Computed values

Q: What does DFT-PBEsol give for BaV2PdO8 in #147 (-2% biaxial strain in the (11-20) plane)?
A: The lowest optical phonon at the zone centre (negative if imaginary) is 77.09 cm⁻¹, the mean electronic relative permittivity is 5.806 and the long-wavelength refractive index (mean over directions) is 2.409.

Q: What does DFT-r2SCAN give for CsAuCdSe2 in #67 (+0.75% biaxial strain in the (001) plane)?
A: The lowest optical phonon at the zone centre (negative if imaginary) is 28.34 cm⁻¹, the mean electronic relative permittivity is 5.074 and the long-wavelength refractive index (mean over directions) is 2.253.

Q: What does DFT-r2SCAN give for Sc2Se in #129?
A: The lowest optical phonon at the zone centre (negative if imaginary) is 94.43 cm⁻¹.

Task: estimate the PET-OMAD-S (machine-learned potential) result for MgPb3Sn2Se6 in #156 (+5.4% shear strain between [11-20] and [1-100]).
Answer: lowest optical phonon at the zone centre (negative if imaginary) 25.90 cm⁻¹

Task: estimate the DFT-PBEsol result for KNaNb2O6 in #6 (-2.25% biaxial strain in the (001) plane, other dimensions held).
Answer: lowest optical phonon at the zone centre (negative if imaginary) 95.49 cm⁻¹, mean electronic relative permittivity 5.483 and long-wavelength refractive index (mean over directions) 2.342
Experimentally, Na0.5K0.5NbO3 (alloy, Amm2) has a refractive index of 2.247 (film, at 670 nm, in the basal plane, 298 K, waveguide refractometry). Experimentally, unstrained KNaNb2O6 (alloy, Amm2) has an electronic permittivity of 4.8 (99% dense, 295 K, oscillator fit to infrared reflectivity and THz spectra).

Q: What does DFT-r2SCAN give for Fr4ZnSb2 in #166?
A: The lowest optical phonon at the zone centre (negative if imaginary) is 18.55 cm⁻¹.

Task: estimate the PBEsol+D3(BJ) result for RbIO3 in #31.
Answer: lowest optical phonon at the zone centre (negative if imaginary) 23.45 cm⁻¹

Task: estimate the DFT-r2SCAN result for In4Se3S2 in C2/m.
Answer: lowest optical phonon at the zone centre (negative if imaginary) 56.38 cm⁻¹

Task: estimate the PET-OMAD-S (machine-learned potential) result for TiNbVW in #216 (+1.5% biaxial strain in the (001) plane).
Answer: lowest optical phonon at the zone centre (negative if imaginary) 144.3 cm⁻¹

Q: What does PET-MAD-S 1.6 (machine-learned potential) give for MoV2C2 in R-3m (on the lattice of ZrV2C2)?
A: The lowest optical phonon at the zone centre (negative if imaginary) is 155.8 cm⁻¹.

Q: What does DFT-r2SCAN give for Pb3CdSe2Te2 in #160 (on the lattice of Hg3CdSe2Te2)?
A: The lowest optical phonon at the zone centre (negative if imaginary) is -40.63 cm⁻¹.

Task: estimate the MACE-MPA-0 (machine-learned potential) result for Ta2WZrC4 in #65.
Answer: lowest optical phonon at the zone centre (negative if imaginary) 60.05 cm⁻¹

Q: What does DFT-r2SCAN give for Cu3PSe4 in #215 (+1% biaxial strain in the (001) plane)?
A: The lowest optical phonon at the zone centre (negative if imaginary) is 58.07 cm⁻¹.

Task: estimate the DFT-r2SCAN result for Ba2Te2SeS in #1 (+2.4% biaxial strain in the (001) plane, other dimensions held).
Answer: lowest optical phonon at the zone centre (negative if imaginary) 31.30 cm⁻¹

Task: estimate the DFT-r2SCAN result for W2SiGe in #47.
Answer: lowest optical phonon at the zone centre (negative if imaginary) -123.8 cm⁻¹

Q: What does DFT-r2SCAN give for Rb3AuC4N4 in #161?
A: The lowest optical phonon at the zone centre (negative if imaginary) is 22.95 cm⁻¹, the mean electronic relative permittivity is 2.531, the long-wavelength refractive index (mean over directions) is 1.591 and the birefringence (extraordinary less ordinary index) is -0.009.

Task: estimate the PET-OMAD-S (machine-learned potential) result for Sn3Ge4C in #156 (+2% uniaxial strain along [0001], other dimensions held).
Answer: lowest optical phonon at the zone centre (negative if imaginary) 28.74 cm⁻¹

Q: What does DFT-r2SCAN give for Al3NPAs in #156 (+0.5% biaxial strain in the (11-20) plane)?
A: The lowest optical phonon at the zone centre (negative if imaginary) is 87.11 cm⁻¹.

Task: estimate the DFT-r2SCAN result for SrTiO3 in #11 (+1.5% uniaxial strain along [001]).
Answer: lowest optical phonon at the zone centre (negative if imaginary) 61.66 cm⁻¹, mean electronic relative permittivity 3.338 and long-wavelength refractive index (mean over directions) 1.827
In experiments on unstrained SrTiO3 (Pm-3m), the electronic permittivity is 6.1 (refractive index squared) and the refractive index is 2.409 (single crystal, at 589 nm).

Q: What does PET-OMat-S (machine-learned potential) give for Mn3BiI3 in #6 (remark: not the ground state)?
A: The lowest optical phonon at the zone centre (negative if imaginary) is 21.03 cm⁻¹.

Task: estimate the DFT-PBEsol result for Cu3TaS2Te2 in Cmm2 (-3% uniaxial strain along [010]).
Answer: lowest optical phonon at the zone centre (negative if imaginary) 67.72 cm⁻¹, mean electronic relative permittivity 8.581 and long-wavelength refractive index (mean over directions) 2.929

Q: What does DFT-PBEsol give for Sr2N2Cl in #15?
A: The lowest optical phonon at the zone centre (negative if imaginary) is 80.27 cm⁻¹.

Task: estimate the DFT-r2SCAN result for CsOsF6 in #166 (+3.6% shear strain between [1-100] and [11-20]).
Answer: lowest optical phonon at the zone centre (negative if imaginary) -38.86 cm⁻¹

Task: estimate the PET-OMat-S (machine-learned potential) result for Pt4Ag3 in #139.
Answer: lowest optical phonon at the zone centre (negative if imaginary) 35.69 cm⁻¹